compound & symmetry & case & theory & remark & V/N [Å^3/atom] & lab value \\
\hline
FeCo2Zn & Fm-3m, cubic & - & MACE-MPA-0 (machine-learned potential) & - & 11.8 & - \\
CuGeAsTe & R3m, rhombohedral & - & GGA-PBEsol & - & 24.2 & - \\
Au2Cu & Cmcm, orthorhombic & - & EAM (force field) & doubtful: it relaxed to a cell whose proportions differ from the given one's by over 8% & 15.3 & - \\
PtNi3 & P63/mmc & - & r²SCAN & - & 12.0 & - \\
HfVSe4 & P-3m1, trigonal & 1 + 1 superlattice & r2SCAN+D3(BJ) & - & 22.7 & - \\
Co4Fe2AlGa & P4/mmm, tetragonal & 1 + 1 superlattice & r²SCAN & - & 11.4 & - \\
Hf2Ti3Rh & R-3m, rhombohedral & - & GGA-PBEsol & - & 17.4 & - \\
Cd2C3 & C2/m, monoclinic & - & PET-OMat-S (machine-learned potential) & doubtful & 15.6 & - \\
InGa3P2As2 & P-4m2 & - & PET-OMat-S (machine-learned potential) & - & 23.6 & - \\
Rb2Al2AsP & P2/c, monoclinic & 2 + 2 superlattice & GGA-PBEsol & - & 26.2 & - \\
PdPtGe & P63mc & - & GGA-PBEsol & - & 15.6 & - \\
Ti3SnN & Cmcm, orthorhombic & - & HSE & - & 14.7 & - \\
Zr2Ta2FeCo & P422 & 2 + 2 superlattice & MACE-MPA-0 (machine-learned potential) & - & 17.0 & - \\
B8 AlAs & - & - & PET-OMAD-S (machine-learned potential) & - & 18.0 & AlAs (F-43m): volume = 22.67 Å³/atom (diffraction) \\
W2IrPt & P2/m, monoclinic & 4 + 4 superlattice & GGA-PBEsol & - & 14.9 & - \\
Ta2Nb2Mn3Fe & Pmm2, orthorhombic & 2 + 2 superlattice & PET-OMat-S (machine-learned potential) & - & 14.4 & - \\